{"formula": "Li1 Nb1 O2", "sg": "No. 8", "xc": "r2SCAN", "net magnetic moment [μB/atom]": 0.00}
{"formula": "Cl2 Hf1 Se2", "sg": "No. 12", "xc": "HSE06", "calculated least direct gap [eV]": 1.69, "calculated band gap with spin-orbit coupling [eV]": 1.58}
{"formula": "Cu5 Na1 S3", "sg": "No. 63", "xc": "r2SCANh", "formation energy [eV/atom]": -0.48}
{"formula": "Cd1 Ho1 Rb1 Se3", "sg": "No. 63", "xc": "HSE06", "remark": "4f levels left out", "calculated least direct gap [eV]": 3.01}
{"formula": "Nb1 O4 Sn1", "sg": "No. 8", "xc": "r2SCAN", "volume [Å³/atom]": 13.2}
{"formula": "Ca3 O8 V2", "sg": "No. 98", "xc": "r2SCAN", "bulk modulus [GPa]": 85, "measured": "Ca3 O8 V2 (trigonal whitlockite-related, R3c): bulk modulus 69 GPa (296 K, high-pressure synchrotron powder XRD)"}
{"formula": "Be1 Hf1 Te1", "sg": "No. 194", "xc": "r2SCAN+rVV10", "volume [Å³/atom]": 20.9}
{"formula": "Al7 C16 Hf4 Sc9", "sg": "No. 160", "case": "(0001) slab", "xc": "r2SCAN", "remark": "on the ScAl3 side of (0001), C next to Sc, H to C and Sc", "barrier to splitting gaseous CH4 in r2SCAN [eV]": 0.96, "barrier to splitting adsorbed CH4 in r2SCAN [eV]": 1.20, "transition-state energy for splitting CH4 in r2SCAN [eV]": 0.96}
{"formula": "Na4 S20 W5", "sg": "No. 1", "case": "(001) slab", "xc": "r2SCAN", "surface energy [J/m2]": 0.02}
{"formula": "Al2 Cu7 O10", "sg": "No. 2", "xc": "r2SCAN+U+rVV10", "formation energy [eV/atom]": -1.45}
{"formula": "Na1 S4 Y1 Zn2", "sg": "No. 164", "case": "(01-12) slab", "xc": "r2SCAN+rVV10", "surface energy [J/m2]": 0.60}
{"formula": "Mo1 Nb10 O40 Pd1 Sr8 Tl4", "sg": "No. 83", "xc": "r2SCANh", "calculated band gap [eV]": 1.87}
{"formula": "Al2 Ga1 Ir4 Rb1 Si1", "sg": "No. 129", "xc": "r2SCAN", "shear modulus [GPa]": 23, "Young's modulus [GPa]": 56}
{"formula": "Bi2 Cl1 Cu1 Hf4 S11", "sg": "No. 11", "xc": "PBEsol", "volume [Å³/atom]": 22.8}
{"formula": "ordered Cs2Mg1.5Cd1.5Te4", "sg": "No. 23", "case": "Li on the Mg site", "xc": "the study of a defect (r2SCAN+rVV10, against HSE06's band edges, with one trapped carrier's self-interaction removed)", "defect's formation energy in mid-gap, under the growth that favours it [eV]": 0.01}
{"formula": "Cu1 S1 Tb1 Te1", "sg": "No. 14", "case": "(110) slab", "xc": "r2SCAN", "surface energy [J/m2]": 0.51}
{"formula": "Be2 O8 P2 Pb1", "sg": "No. 14", "xc": "r2SCAN", "formation energy [eV/atom]": -2.55}
{"formula": "B1 SrSe", "xc": "r2SCAN+rVV10, from the elastic constants", "longitudinal sound speed of a polycrystal [km/s]": 4.40, "shear sound speed of a polycrystal [km/s]": 2.61, "Debye temperature from the elastic constants [K]": 272}
{"formula": "anti-rutile Ti2N", "case": "(210) slab", "xc": "r2SCAN", "work function [eV]": 3.92}
{"formula": "Au1 Zr1", "sg": "No. 129", "xc": "r2SCAN", "density [g/cm³]": 12.01, "energy above competing phases [meV/atom]": -17, "cohesive energy [eV/atom]": 5.16, "states at Fermi level [per eV per atom]": 0.52}
{"formula": "Cs1 Ta7 Te4", "sg": "No. 65", "xc": "r2SCAN+rVV10", "calculated band gap [eV]": 0.00}
{"formula": "Na2SrGeS4", "sg": "Fmm2", "xc": "r2SCAN", "calculated least direct gap [eV]": 2.83, "measured": "Na2SrGeS4 (R3c): band gap 3.8 eV (powder, optical absorption edge)"}
{"formula": "Ba3SnS5", "sg": "P4/ncc", "case": "(101) surface", "xc": "r2SCAN", "surface energy [J/m2]": 0.45}
{"formula": "Bi1 Mg2 Te2", "sg": "No. 164", "xc": "r2SCAN+rVV10", "net magnetic moment [μB/atom]": 0.00}
{"formula": "Co1 Nb1 Si2", "sg": "No. 55", "xc": "r2SCAN", "shear modulus [GPa]": 130, "Young's modulus [GPa]": 324}
{"formula": "F2 H1 K1 O6 Te2", "sg": "No. 1", "xc": "r2SCAN+rVV10", "shear modulus [GPa]": 26, "Young's modulus [GPa]": 65}
{"formula": "Al34 B1 Gd1 N36", "sg": "No. 156", "xc": "r2SCAN", "volume [Å³/atom]": 10.5}
{"formula": "Al7 Dy3 Os4 Zn5", "sg": "No. 194", "case": "(11-20) slab", "xc": "r2SCAN", "surface energy [J/m2]": 1.50}
{"formula": "Hf7 O16 Pb1", "sg": "No. 1", "xc": "r2SCAN", "calculated band gap [eV]": 2.80}
{"formula": "ordered In0.5Ga0.5O", "sg": "No. 166", "xc": "r2SCAN", "density [g/cm³]": 7.10, "energy above competing phases [meV/atom]": 46, "cohesive energy [eV/atom]": 4.34, "states at Fermi level [per eV per atom]": 0.02}
{"formula": "Ga3 O5 Rb1", "sg": "No. 19", "xc": "r2SCAN", "density [g/cm³]": 4.64, "energy above competing phases [meV/atom]": 27, "cohesive energy [eV/atom]": 4.64}
{"formula": "AgCu3O4", "sg": "P2/m", "xc": "HSE06", "formation energy [eV/atom]": -0.49}